Simulation summary

BAl2P2As (P3m1) by PBEsol on HSE06 bands with spin–orbit coupling => orientation-averaged electron mobility at room temperature 407.0 cm²/(V s), in-plane (basal) electron mobility at room temperature 433.1 cm²/(V s), electron mobility along the c axis at room temperature 354.7 cm²/(V s), direction-averaged hole drift mobility at room temperature 234.5 cm²/(V s), μh in the basal plane at room temperature 332.6 cm²/(V s), hole mobility along the c axis at room temperature 38.32 cm²/(V s)
monoclinic YSc₂AlN₄ (Pm, no. 6) by PBEsol on HSE06 bands with spin–orbit coupling => orientation-averaged electron mobility at room temperature 57.74 cm²/(V s), direction-averaged hole drift mobility at room temperature 62.54 cm²/(V s)
monoclinic hafnium trisulfide (P2₁/m, no. 11) by PBEsol on HSE06 bands with spin–orbit coupling => orientation-averaged electron mobility at room temperature 59.42 cm²/(V s), electron mobility parallel to the applied stress at room temperature 120.0 cm²/(V s), mean transverse electron mobility (⊥ to the loading axis, 300 K) 29.14 cm²/(V s), direction-averaged hole drift mobility at room temperature 25.50 cm²/(V s), μh along the stress axis at room temperature 49.89 cm²/(V s), average hole mobility perpendicular to the stress at room temperature 13.29 cm²/(V s)
orthorhombic SiS2 (Ibam), +1.8% shear strain between [100] and [010] by PBEsol on HSE06 bands with spin–orbit coupling => orientation-averaged electron mobility at room temperature 81.20 cm²/(V s), direction-averaged hole drift mobility at room temperature 26.05 cm²/(V s)
hexagonal MgZnO₂ (P6₃mc, no. 186), at p = 1.5 GPa by PBEsol on HSE06 bands with spin–orbit coupling => orientation-averaged electron mobility at room temperature 237.3 cm²/(V s), in-plane (basal) electron mobility at room temperature 256.0 cm²/(V s), electron mobility along the c axis at room temperature 199.9 cm²/(V s)
rhombohedral indium monoselenide by PBEsol on HSE06 bands with spin–orbit coupling => orientation-averaged electron mobility at room temperature 1027 cm²/(V s), in-plane (basal) electron mobility at room temperature 863.6 cm²/(V s), electron mobility along the c axis at room temperature 1354 cm²/(V s), direction-averaged hole drift mobility at room temperature 124.2 cm²/(V s), μh in the basal plane at room temperature 40.57 cm²/(V s), hole mobility along the c axis at room temperature 291.6 cm²/(V s) [expt.: electron mobility 1390 cm²/(V s) (3.2e+14 carriers per cm³, in the basal plane, 295 K, Hall mobility, Hall effect); InSe (phase not stated): hole mobility 5 cm²/(V s)]
orthorhombic B₃NP₂ (Imm2, no. 44), -3% [010] uniaxial strain by PBEsol on HSE06 bands with spin–orbit coupling => orientation-averaged electron mobility at room temperature 610.0 cm²/(V s), electron mobility parallel to the applied stress at room temperature 926.5 cm²/(V s), mean transverse electron mobility (⊥ to the loading axis, 300 K) 451.8 cm²/(V s), μh along the stress axis at room temperature 90.27 cm²/(V s)
rhombohedral ScInAl₂N₄ (R3m, no. 160) by PBEsol on HSE06 bands with spin–orbit coupling => orientation-averaged electron mobility at room temperature 146.7 cm²/(V s), in-plane (basal) electron mobility at room temperature 162.9 cm²/(V s), electron mobility along the c axis at room temperature 114.2 cm²/(V s), μn (∥ strain plane, avg., 300 K) 162.9 cm²/(V s), 300 K electron mobility, perpendicular to the plane of strain 114.2 cm²/(V s), direction-averaged hole drift mobility at room temperature 89.80 cm²/(V s)
orthorhombic HfSnO₄ (Cmmm, no. 65), -0.5% equibiaxial strain in (001) by PBEsol on HSE06 bands with spin–orbit coupling => orientation-averaged electron mobility at room temperature 185.6 cm²/(V s), μn (∥ strain plane, avg., 300 K) 172.8 cm²/(V s), 300 K electron mobility, perpendicular to the plane of strain 211.0 cm²/(V s)
1T-hafnium disulfide (P3̄m1, no. 164) by PBEsol on HSE06 bands with spin–orbit coupling => orientation-averaged electron mobility at room temperature 28.45 cm²/(V s), in-plane (basal) electron mobility at room temperature 36.74 cm²/(V s), electron mobility along the c axis at room temperature 11.86 cm²/(V s), direction-averaged hole drift mobility at room temperature 21.65 cm²/(V s), μh in the basal plane at room temperature 9.141 cm²/(V s), hole mobility along the c axis at room temperature 46.67 cm²/(V s)
B2NP (P-4m2), -1.5% biaxial strain in the (110) plane by PBEsol on HSE06 bands with spin–orbit coupling (remark: doubtful: the k-mesh, or the interpolation on it, may be too coarse) => orientation-averaged electron mobility at room temperature 474.0 cm²/(V s), μn (∥ strain plane, avg., 300 K) 380.9 cm²/(V s), 300 K electron mobility, perpendicular to the plane of strain 660.1 cm²/(V s), direction-averaged hole drift mobility at room temperature 478.2 cm²/(V s), average μh in the strain plane at room temperature 402.4 cm²/(V s), out-of-plane hole mobility at room temperature (normal to the strain plane) 629.9 cm²/(V s)
Al2PSb (R3m), +2.4% biaxial strain in the (0001) plane by PBEsol on HSE06 bands with spin–orbit coupling => orientation-averaged electron mobility at room temperature 1535 cm²/(V s), μn (∥ strain plane, avg., 300 K) 1679 cm²/(V s), direction-averaged hole drift mobility at room temperature 555.6 cm²/(V s), average μh in the strain plane at room temperature 769.3 cm²/(V s)
rhombohedral indium monosulfide (R3m, no. 160) by PBEsol on HSE06 bands with spin–orbit coupling => orientation-averaged electron mobility at room temperature 593.5 cm²/(V s), in-plane (basal) electron mobility at room temperature 533.9 cm²/(V s), electron mobility along the c axis at room temperature 712.8 cm²/(V s), direction-averaged hole drift mobility at room temperature 76.52 cm²/(V s), μh in the basal plane at room temperature 24.25 cm²/(V s), hole mobility along the c axis at room temperature 181.1 cm²/(V s) [expt.: InS (Pnnm): electron mobility 50 cm²/(V s) (single crystal, 295 K, Hall mobility, Hall effect); InS (orthorhombic, Pnnm): electron mobility 50 cm²/(V s)]
monoclinic GeSiN₂O (Cm, no. 8), +1.5% equibiaxial strain in (001) by PBEsol on HSE06 bands with spin–orbit coupling => orientation-averaged electron mobility at room temperature 209.1 cm²/(V s), μn (∥ strain plane, avg., 300 K) 202.0 cm²/(V s), 300 K electron mobility, perpendicular to the plane of strain 223.2 cm²/(V s)
tetragonal Ge₂Si (I4̄m2, no. 119), [001], [110] shear strain component = +4.5% by PBEsol on HSE06 bands with spin–orbit coupling (remark: doubtful) => orientation-averaged electron mobility at room temperature 479.6 cm²/(V s)
tetragonal GaAl₂As₃ (I4̄m2, no. 119), -2% [001] uniaxial strain by PBEsol on HSE06 bands with spin–orbit coupling => orientation-averaged electron mobility at room temperature 469.9 cm²/(V s), electron mobility parallel to the applied stress at room temperature 173.6 cm²/(V s), mean transverse electron mobility (⊥ to the loading axis, 300 K) 618.1 cm²/(V s), direction-averaged hole drift mobility at room temperature 403.1 cm²/(V s), μh along the stress axis at room temperature 540.5 cm²/(V s), average hole mobility perpendicular to the stress at room temperature 334.4 cm²/(V s)